Computed values

According to MACE-MPA-0+D3(BJ) (machine-learned potential), tetragonal GaHg<sub>2</sub>NaO<sub>4</sub> [I-42m] has a volume of 15.6 Å3/atom.

According to PBEsol, Sr2AgO2Br(11-20) surface [R-3m] (6.0 Å thick) has a surface energy of 0.66 J/m^2.

At the optPBE-vdW level, the (11-20) facet of hexagonal AlCuNiZr [P-6m2] (8.3 Å film) shows an average DOS within approximately ±0.2 eV of the Fermi level of 0.843 states/eV per atom.

According to MACE-MPA-0+D3(BJ) (machine-learned potential), monoclinic ordered Sn<sub>0.75</sub>Si<sub>0.25</sub>O<sub>2</sub> [P2/m] has a volume of 11.2 Å3/atom.

At the LDA level, tetragonal GaIn<sub>8</sub> [I4/mmm] (remark: doubtful: it includes the strain energy of another functional's geometry) shows a formation enthalpy of 0.02 eV per atom.

According to r2SCAN, neutral v<sub>Si</sub> (site 2 of 3) in monoclinic C<sub>5</sub>GeSi<sub>5</sub>Sn [P2] (24-atom cell) has an average outward displacement of the defect's nearest neighbors of -0.408 Å and a maximum host-atom displacement of 1.835 Å.

According to PBEsol, the (110) surface of MnRu2As [Fm-3m] (6.3 Å film) has a work function φ of 4.57 eV.

At the HSE03 level, the (100) facet of monoclinic NPtV<sub>3</sub> [C2/m] (8.8 Å film) shows an average DOS within approximately ±0.2 eV of the Fermi level of 0.694 states/eV per atom.

At the BEEF-vdW level, neutral Ru<sub>Rh</sub> in tetragonal RhRu<sub>2</sub>Ta [P4/mmm] (32-atom cell) shows an average DOS within approximately ±0.4 eV of the Fermi level of 0.988 states/eV per atom.

At the r2SCAN level, WSi5C6 [P2] shows an average DOS within approximately ±0.4 eV of the Fermi level of 0.380 states/eV per atom.

According to rVV10, neutral v<sub>Ge</sub> (3-fold site) in triclinic Ge<sub>2</sub>S<sub>3</sub>Sb [P-1] (36-atom cell) has an average DOS within approximately ±0.4 eV of the Fermi level of 0.277 states/eV per atom.

At the PBEsol level, As substituting for Ti in AlB2-type TiB2 [P6/mmm] (1 in 8) shows a substitutional energy of 7.44 eV.

At the OFR2 level, tetragonal Fe<sub>2</sub>Hf<sub>3</sub>Ni [P4/mmm] shows an average DOS within approximately ±0.4 eV of the Fermi level of 0.750 states/eV per atom.

According to PBEsol, neutral Sb<sub>i</sub> in monoclinic As<sub>2</sub>InPd<sub>7</sub>Sb<sub>2</sub> [C2/m] (48-atom cell) has an average DOS within approximately ±0.4 eV of the Fermi level of 0.343 states/eV per atom.

According to SevenNet-l3i5 (machine-learned potential), RhNi3Si2 [Pmc21] has a formation enthalpy of -0.65 eV per atom.

When undoped CdI2 (phase not stated) is measured, the band gap is 3.5 eV. At the HSE06+D3(BJ) level, Se<sub>I</sub> (site 2 of 5) in trigonal cadmium diiodide [P-3m1] (1 in 30) shows a calculated max. energy gap near E<sub>F</sub> of 1.905 eV, a calculated energy gap between occupied and unoccupied states of 1.042 eV, a net spin magnetization integrated over the cell of 1 μ_B and a largest single-site spin moment (m<sub>max</sub>) of 0.596 μ_B.

According to HSE06, tetragonal AuGaTe<sub>2</sub> [I-42d] (remark: doubtful: the gap is so narrow that the bands may be inverted) has an effective mass of electrons of 0.03 m0.

Experiment gives Cs2ZrCl6 (Fm-3m) a volume of 31.50 Å³/atom (diffraction). At the PBEsol level, cubic caesium zirconium chloride [Fm-3m] shows a volume of 30.8 Å3/atom.

At the r²SCAN+D3(BJ) level, a sheet of Sb6S4Te5 [Cm] (2 layers) (remark: doubtful) shows an E<sub>vac</sub> − E<sub>VBM</sub> of 4.96 eV.

According to r2SCAN, the (101) surface of Ba4SrZn5 [P4/mmm] (11.6 Å film) has a surface energy of 0.64 J/m^2.

At the SevenNet-0 (machine-learned potential) level, the (110) facet of tetragonal FeMo<sub>4</sub>Nb<sub>5</sub> [P4/mmm] (9.0 Å film) shows a surface energy of 2.36 J/m^2.

At the LDA level, a neutral Ca-on-Sb antisite (3-fold site) in CaSb3 [C2/m] (32-atom cell, Sb-rich) (remark: doubtful: it includes the strain energy of another functional's geometry) shows a formation energy E<sub>f</sub> of 0.79 eV.

At the r²SCAN+SOC level, Zr3PtN [Cmcm] shows an average DOS within approximately ±0.4 eV of the Fermi level of 0.529 states/eV per atom.

According to rVV10, NbMn2S6 [C2/m] has a calculated band gap E<sub>g</sub> of 0.00 eV.